Calculated properties

Compound  Space group  Case  experimental value  Theory  Remark  Result
Nb4CN3  Pm-3m  -  -  PET-OMat-S (machine-learned potential)  -  volume 11.2 A^3/atom
Fe9CoPd2  P4/mmm  (001) biaxial strain, ε∥ = +1.5%, ε⊥ = 0  -  PET-OMat-S (machine-learned potential)  -  E(ε) − E(0) 5.563 meV per atom; average in-plane stress (σxx + σyy)/2 (tensile > 0) 4.622 GPa
AlNbO4  P-4m2  external pressure of 8 GPa  -  mBJ  doubtful  direction-averaged hole mass mh (harmonic mean) 1.197 mₑ
As4Se3S3  -  sheet, +2% uniaxial strain along a shortest lattice vector  -  GGA-PBEsol  doubtful  ionization potential (IP) 5.43 eV
Zn3SSe2  I-4m2  under uniaxial strain of -3% in the [001] direction  -  r²SCAN  -  lowest q = 0 optical phonon frequency ν_opt (minus sign if imaginary) 68.08 1/cm
MnO2  I41/amd  -  MnO2 (rutile, P42/mnm): ordered moment = 2.34 μB (for Mn, neutron scattering)  GGA-PBE  not the ground state  largest single-site spin moment (m_max) 2.487 Bohr magnetons; structural energy difference relative to the Fd-3m form 31.58 meV per atom
Ta5Ti2C6Si  R3m  on the lattice of Ta5V2C6Si  -  r²SCAN  -  nearest-neighbor distance averaged over all atoms 2.206 angstrom; mean first-shell distance ⟨R⟩ for the Ti site 2.151 angstrom
ScBN2  R3m  -  -  PET-OMAD-S (machine-learned potential)  without LO-TO splitting  top zone-centre optical mode 987 1/cm
Na2VF6  P-31m  -  -  r²SCAN  -  theoretical VBM–CBM gap 0.00 eV
marcasite CrSb2  -  -  density = 7.24 g/cm³ (loellingite), a = 6.028, b = 6.874, c = 3.272 Å (powder, on the paper's own axes)  GGA-PBEsol  -  ρ_calc 7.643 g/cm³; nearest-neighbor distance averaged over all atoms 2.658 angstrom; lattice parameter a 6.036 angstrom; b lattice parameter 6.771 angstrom; lattice constant c 3.142 angstrom; average distance from the Cr site to its 6 nearest neighbors 2.660 angstrom
Cr4GeO8  C2/m  -  -  r²SCAN  -  largest single-site spin moment (m_max) 2.930 Bohr magnetons
hexagonal WC  -  external pressure of 10 GPa  -  GGA-PBEsol  -  mean density of states in a window of roughly ±0.2 eV centred on EF 0.145 states/eV per atom
NiH2O2  -  freestanding sheet  -  GGA-PBEsol  -  electron affinity 1.37 eV
B3SbN2As2  P3m1  -  -  GGA-PBEsol  -  volume 12.7 A^3/atom
ScGe2SbSe5  P3m1  -  -  rev-vdW-DF2  -  ρ_calc 5.404 g/cm³; nearest-neighbor distance averaged over all atoms 2.743 angstrom; lattice parameter a 3.961 angstrom; lattice constant c 15.99 angstrom; mean first-shell distance ⟨R⟩ for the Se site 2.826 angstrom
WGeSi  I4mm  external pressure of 6 GPa  -  PET-OMat-S (machine-learned potential)  -  volume 14.1 A^3/atom
dolomite-type MgCdC2O6  R-3  +5.4% [1-100]/[0001] shear strain  -  GGA-PBE  -  lowest q = 0 optical phonon frequency ν_opt (minus sign if imaginary) 119.3 1/cm; relative permittivity εr (electronic contribution, averaged over directions) 3.066; mean long-wavelength refractive index 1.751
In2BPSb2  Imm2  -  -  GGA-PBEsol  -  ΔEf 0.28 eV/atom
AlBN2  P3m1  external pressure of 4.5 GPa  -  r²SCAN+D4  doubtful  mean density of states in a window of roughly ±0.4 eV centred on EF 0.246 states/eV per atom
Sr2InMnO5  Ima2  -  -  PBE+U  -  volume 14.4 A^3/atom
wurtzite ZnSe  P6_3mc  -  volume = 22.39 Å³/atom (diffraction)  CHGNet 0.3.0 (machine-learned potential)  -  volume 23.7 A^3/atom
Fe2MnNi  R-3m  -  -  GGA-PBEsol  doubtful  ρ_calc 9.075 g/cm³; nearest-neighbor distance averaged over all atoms 2.428 angstrom; lattice parameter a 2.434 angstrom; lattice constant c 24.10 angstrom; average distance from the Mn site to its 12 nearest neighbors 2.430 angstrom
Sr3FeMoO7  I4mm  -  -  r²SCAN  -  largest single-site spin moment (m_max) 3.970 Bohr magnetons
Ta3SiGe4  P-43m  -  -  GGA-PBEsol  -  theoretical VBM–CBM gap 0.00 eV
Si2CGe  I-42d  (001) biaxial strain, ε∥ = +2%, ε⊥ = 0  -  PET-MAD-S 1.6+D3(BJ) (machine-learned potential)  without LO-TO splitting  top zone-centre optical mode 652 1/cm
Pb2TiSnO6  P4/mmm  -  -  rSCAN  doubtful  electron effective mass m* 0.77 mₑ
Mo2SeTe3  P3m1  +1.5% uniaxial strain along [11-20], other dimensions held  -  rev-vdW-DF2  -  nearest-neighbor distance averaged over all atoms 2.671 angstrom; minimum first-shell distance around Se 2.569 angstrom; maximum distance from Se to its first-shell neighbors 2.579 angstrom
Sr2ZrTiO6  P4/mmm  P4/mmm ordered phase, 33% dissimilar pairs  -  PBE0  doubtful: it includes the strain energy of another functional's geometry  total-energy difference E − E(ordered Fm-3m) 22.88 meV per atom
Mg2Hg2Se3Te  Pm  -  -  HSEsol  -  theoretical direct band gap 0.909 eV
Al6P5As  Cm  -  -  HSEsol  -  theoretical direct band gap 2.499 eV
Pb4S3Se  Cmmm  under biaxial strain of +1.5% in the (001) plane  -  GGA-PBE  -  volume 28.4 A^3/atom
stannite Cu2CdSnS4  -  -  -  PET-OMat-S+D3(BJ) (machine-learned potential)  -  ΔEf -0.48 eV/atom